* RuZn7 (Fm-3m), +2% uniaxial strain along [001]: r2SCAN volume 13.8 Å³/atom
* TiMg2GeO6 (C2/m): PBEsol volume 9.4 Å³/atom
* NiCuTi4 (P4/mmm): mBEEF (remark: doubtful: it includes the strain energy of another functional's geometry) ΔHf -0.23 eV per atom
* NiRu2 (Pnma): vdW-DF-C09 N(E) within ~0.4 eV of EF 1.197 states/eV per atom
* Zn2WTi5 (I4/mmm): PET-OMAD-S (machine-learned potential) (remark: doubtful: the cell is unstable against strain in DFT) Voigt–Reuss–Hill shear modulus 24.72 GPa, E_VRH 69.46 GPa, C11 203.0 GPa, C12 64.87 GPa, C13 106.0 GPa, C33 140.5 GPa
* Cs2TeO2F4 (I4/mmm): DD-r2SCANH calculated bandgap 8.21 eV
* SnPt (Pm-3m): AM05 volume 18.6 Å³/atom; vs lab value: SnPt (P63/mmc): volume = 19.78 Å³/atom (diffraction)
* ordered AgCNSe0.5S0.5 (Pm): PET-MAD-S 1.6 (machine-learned potential) volume 24.3 Å³/atom
* Sr2PdCd (P4/mmm): PET-MAD-S 1.6 (machine-learned potential) lowest zone-centre optic mode frequency (negative when imaginary) 70.42 cm⁻¹
* Ag2RhSrF8 (I-4m2), at 8 GPa: r2SCAN volume 12.6 Å³/atom
* ordered Mg0.5Zn0.5Se (P3m1): WC hole conductivity effective mass (directional harmonic mean) 0.339 mₑ
* TiWO4 (I41md), +2.4% biaxial strain in the (001) plane: PET-MAD-S 1.6 (machine-learned potential) energy difference ΔE with respect to the unstrained lattice 10.91 meV atom⁻¹, average in-plane normal stress (+ tensile, − compressive) 10.12 GPa
* PbAg2SiO4 (P-6m2): r2SCAN volumetric mass density 6.913 g cm⁻³, ⟨dNN⟩ 2.020 Å, a 3.878 Å, cell length c 9.497 Å, mean bond length between the Si site and its 2 nearest neighbours 1.596 Å
* PtNi3Rh4Ge4 (P-43m): PBEsol calculated bandgap 0.00 eV
* Ir8Ge (I4/mmm): SevenNet-l3i5 (machine-learned potential) K0 343 GPa
* BiNa2Cs (Fm-3m): PBEsol+D3 ΔHf -0.39 eV per atom